crystal & symmetry & functional & remark & mean atomic volume [Å³/atom] & experimental value \\
\hline
SrMnIrAs₂ & F222, No. 22 & HSE06 & doubtful: it relaxed to a cell whose proportions differ from the given one's by over 8% & 20 & - \\
HfSiO4 & F-43m & HSE06 & - & 23 & HfSiO4 (I41/amd): volume 10.73 Å³/atom (diffraction) \\